[LDA] V₃S₄Se₂ (space group P3̄m1, no. 164), +1% uniaxial strain along [11-20]: largest spin moment on one atom = 0.024 μB
[PBE+U] CoZnO₂ (space group P3m1, no. 156), P3m1 order with 50% unlike pairs: largest spin moment on one atom = 2.758 μB
[PBE] Ni6MnSe8 (space group Fm-3m) (remark: doubtful): largest spin moment on one atom = 2.799 μB
[r2SCAN] Zn2V3FeO8 (space group C2/m): largest spin moment on one atom = 4.040 μB
[PBE] Mn₉B₂Ge₄ (space group I4̄2m, no. 121): largest spin moment on one atom = 2.470 μB
[r2SCAN] Ag₂SnMn₃O₈ (space group Cmc2₁, no. 36): largest spin moment on one atom = 3.800 μB
[PBE] Y₃Fe₆NiB₂ (space group P6₃/mmc, no. 194): largest spin moment on one atom = 1.820 μB
[HSE06] LiLa2FeO6 (space group R-3), +2.4% biaxial strain in the (0001) plane: largest spin moment on one atom = 2.641 μB
[PBE+U] Cr4OF11 (space group C2): largest spin moment on one atom = 2.910 μB
[PBE+U] K₂CoC₂O₆ (space group Fdd2, no. 43): largest spin moment on one atom = 2.690 μB
[PBEsol] ZrCoSb (space group F-43m), on the lattice of ZrCoBi: largest spin moment on one atom = 0.000 μB
[PBEsol] TiVO3 (space group R-3) (remark: not the ground state): largest spin moment on one atom = 1.277 μB
[PBE] Sr₅Cr₂C₆ (space group R3̄m, no. 166): largest spin moment on one atom = 3.000 μB
[RPBE] CoCO3 (space group R-3c): largest spin moment on one atom = 2.626 μB
[r2SCAN] YMn₆Sn₆ (space group P6/mmm, no. 191): largest spin moment on one atom = 2.720 μB [experiment: ordered moment = 1.95 μB (single crystal, for Mn, 1.5 K, single-crystal neutron diffraction)]
[PBE+U] Eu₅Nb₄O₁₅ (space group P3̄m1, no. 164): largest spin moment on one atom = 6.730 μB
[PBE] Zr6Fe7Al16 (space group Fm-3m): largest spin moment on one atom = 1.390 μB
[r2SCAN] Mn2Co2Ta2O9 (space group P-3c1): largest spin moment on one atom = 4.530 μB
[PBE+U] Zn₂InMn₃O₈ (space group R3̄m, no. 166): largest spin moment on one atom = 3.920 μB
[PBEsol] CoCl₂, 2D form, -0.75% uniaxial strain along a shortest lattice vector: largest spin moment on one atom = 2.466 μB, energy relative to the unstrained cell = 0.053 meV/atom, uniaxial stress, positive in tension = -0.053 N/m
[PBE+D3(BJ)] Mn₅SbO₁₂ (space group C2/m, no. 12): largest spin moment on one atom = 2.848 μB
[PBEsol] CdMnSSe (space group Cm, no. 8), -1.5% biaxial strain in the (001) plane: largest spin moment on one atom = 4.082 μB, energy relative to the unstrained cell = 2.307 meV/atom, mean in-plane stress, positive in tension = -0.980 GPa
[RPBE] La₂FeAlO₆ (space group P4/mmm, no. 123) (remark: doubtful): largest spin moment on one atom = 2.177 μB
[B3LYP] CrSBr (space group Pmmn, no. 59), +1.6% uniaxial strain along [001]: largest spin moment on one atom = 2.816 μB [experiment: CrSBr (Pmmn): ordered moment = 3.09 μB (for Cr, at 1.8 K, by neutron diffraction, on a powder)]
[r2SCAN] NbMoV2Se8 (space group Pmmm) (remark: doubtful): largest spin moment on one atom = 1.724 μB
[LDA+U] calcite-type MnCO₃: largest spin moment on one atom = 4.605 μB [experiment: ordered moment = 5 μB (calcite, for Mn)]
[PBEsol] CsMnCl3 (space group R-3m), -3% uniaxial strain along [1-100] (remark: not the ground state): largest spin moment on one atom = 4.419 μB, energy relative to the unstrained cell = 2.659 meV/atom, uniaxial stress, positive in tension = -0.991 GPa
[PBE] spinel MnCr₂S₄ (remark: not the ground state): largest spin moment on one atom = 4.082 μB [experiment: ordered moment = 4.7 μB (powder, for Mn, 4.2 K, neutron diffraction)]
[PBE+U] K6MnO4 (space group P63mc), spins alternating (0001) planes: largest spin moment on one atom = 4.413 μB
[PBEsol] La₂MnSnO₆ (space group C2/m, no. 12), +2% uniaxial strain along [100]: largest spin moment on one atom = 3.958 μB, energy relative to the unstrained cell = 2.177 meV/atom, uniaxial stress, positive in tension = 2.714 GPa
[r²SCAN0] Na₂H₄NiSe₂O₁₀ (space group P1̄, no. 2), +2% biaxial strain in the (100) plane: largest spin moment on one atom = 1.799 μB
[PBE+U] Sr₂ScNiO₅ (space group Ima2, no. 46): largest spin moment on one atom = 2.020 μB